At the PBE+U level, cubic LaMn4Co3O12 [Im-3] shows an E_form of -1.96 eV atom⁻¹. According to PET-OMat-S (machine-learned potential), monoclinic ZrW2Mo [P2/m] (shear strain of +3% between the [001] and [010] directions) has an energy relative to the unstrained structure of 3.155 meV/atom and a τ of 1.994 GPa. According to PBE+D3(BJ), hexagonal ordered MoS0.5Se1.5 [P-6m2] has an average electron effective mass of 0.67 m0. According to PBEsol, cubic KRe2S6 [Fd-3m] (external pressure of 8 GPa) has a calculated band-gap energy of 0.00 eV. According to r²SCAN, a sheet of InGa5Te6 (-1.2% biaxial strain in its plane) has a valence band maximum below the vacuum level of 5.17 eV. At the r²SCAN level, monoclinic Ni2ZnNb2O8 [C2/c] shows a net magnetic moment μ of 0.00 μ_B/atom. At the PBE level, monoclinic CoNi3Si4 [Pm] shows a mean atomic volume of 12.1 Å³/atom. According to PBE, orthorhombic Hf2ZrNbO8 [Pmm2] (biaxially strained by +1.5% in the (001) plane) has a mean atomic volume of 11.4 Å³/atom. According to BLYP, SrNb2C2 [P2/m] (+1% biaxial strain in the (010) plane) has an average DOS within approximately ±0.2 eV of the Fermi level of 0.570 states/eV per atom, an energy relative to the unstrained structure of 3.060 meV/atom and an avg. in-plane stress (+ = tension) of 2.530 GPa. According to r2SCAN+rVV10, tetragonal Fe4Co3Ni [P4/mmm] (remark: doubtful: it includes the strain energy of another functional's geometry) has an E_form of -0.16 eV atom⁻¹. According to MACE-MPA-0+D3(BJ) (machine-learned potential), tetragonal YPaO4 [I41/amd] has a G_VRH of 75.69 GPa, a Hill Young's modulus EH of 202.1 GPa, a single-crystal elastic constant C11 of 388.9 GPa, a single-crystal elastic constant C12 of 100.5 GPa, a single-crystal elastic constant C13 of 110.0 GPa and a single-crystal elastic constant C33 of 423.0 GPa. Experiment gives unstrained WSe2 (2H, P63/mmc) a band gap of 1.3 eV (time-resolved ARPES). According to GFN1-xTB (tight binding), 2H-tungsten diselenide (biaxially strained by -2% in the (0001) plane) has a calculated band-gap energy of 1.30 eV. Experimentally, SiC (P63mc) has a volume of 10.36 Å³/atom (6-layer polytype, diffraction). According to non-SCC DFTB (tight binding), 6H-silicon carbide (initial space group P63mc, form 2) has a mean atomic volume of 10.5 Å³/atom. In the lab, Mo (Im-3m) at ambient pressure shows a volume of 15.59 Å³/atom (diffraction). At the PBE level, body-centered cubic molybdenum (external pressure of 20 GPa) shows a mean atomic volume of 14.7 Å³/atom. According to LDA, rhombohedral Hg2NF [R3m] has an average DOS within approximately ±0.2 eV of the Fermi level of 0.269 states/eV per atom and an average Fermi velocity of 3.330 10⁵ m/s. When unstrained Ca2ZnN2 (crystalline Ca2ZnN2, I4/mmm) is measured, the band gap is 1.6 eV (powder). At the HSE06@PBE level, tetragonal Ca2ZnN2 [I4/mmm] (biaxially strained by +0.8% in the (001) plane) shows a calculated band-gap energy of 1.87 eV. According to PBEsol, alpha-aluminum oxide (biaxially strained by -3.6% in the (0001) plane) has an average electron effective mass of 0.40 m0. At the PBE level, trigonal RbAu3Se2 [P-3m1] (biaxially strained by +3.6% in the (0001) plane) shows a calculated minimum direct band gap of 2.004 eV. At the PBE level, trigonal CuZnO2 [P3m1] (external pressure of 12 GPa) shows a calculated band-gap energy of 0.00 eV. At the PBE+D3(BJ) level, trigonal Al4Te2SeS [P3m1] shows a mean atomic volume of 26.5 Å³/atom. At the MACE-MPA-0 (machine-learned potential) level, B2 LaMg [Pm-3m] (remark: without LO-TO splitting) shows a highest optical phonon frequency at Γ of 199 cm⁻¹. At the SCAN level, rhombohedral KLiTaNbO6 [R3] shows an average electron effective mass of 1.24 m0. According to PBEsol, cubic La3MnBr3 [Pm-3m] (spin polarization neglected) has an average DOS within approximately ±0.4 eV of the Fermi level of 0.871 states/eV per atom and an energy relative to the FM-initialized state of 202.8 meV per Mn atom. In the lab, unstrained AlN (P63mc) shows an electronic permittivity of 4.6. In the lab, unstrained AlN (wurtzite, P63mc) shows a refractive index of 2.15 (300 K, infrared). At the r²SCAN level, layered hexagonal aluminum nitride (biaxially strained by +1.5% in the (10-10) plane) shows a wavenumber of the lowest-lying optical phonon at the Brillouin zone centre (negative if imaginary) of 152.6 cm⁻¹, a mean high-frequency relative permittivity of 4.343 and a long-wavelength refractive index n∞ averaged over polarisation directions of 2.084. According to PBE+U, cubic Gd3Al2Sb3P6 [I-43m] has a unit-cell edge length a of 11.40 Å. According to PET-OMat-S (machine-learned potential), monoclinic Li2NiAlO4 [C2/m] (biaxially strained by -1.5% in the (001) plane) has a mean atomic volume of 8.3 Å³/atom. At the PBE level, tetragonal Ba2RuTaO6 [P4/mmm] shows a net magnetic moment μ of 0.10 μ_B/atom. At the PBEsol level, hexagonal ZrTiVN [P-6m2] ((0001) plane strained biaxially by -3%, remaining dimensions unchanged) shows a nearest-neighbor distance averaged over all atoms of 2.281 Å, a shortest Zr nearest-neighbour distance of 2.213 Å and a largest Zr–ligand distance in the first coordination shell of 2.213 Å. According to MACE-MPA-0+D3(BJ) (machine-learned potential), NaBiO3 [R3c] has a K0 of 100 GPa. At the GW (G₀W₀@PBE) level, tetragonal ordered Sc0.5Al0.5N [P-4m2] shows a calculated minimum direct band gap of 4.160 eV. At the SevenNet-l3i5 (machine-learned potential) level, cubic titania [Fm-3m] shows a relative energy (anatase structure taken as zero) of 291.9 meV/atom. When LaAlO3 (Pm-3m) is measured, the volume is 11.11 Å³/atom (diffraction). According to r²SCAN, orthorhombic LAO [Imma] has a mean atomic volume of 10.9 Å³/atom.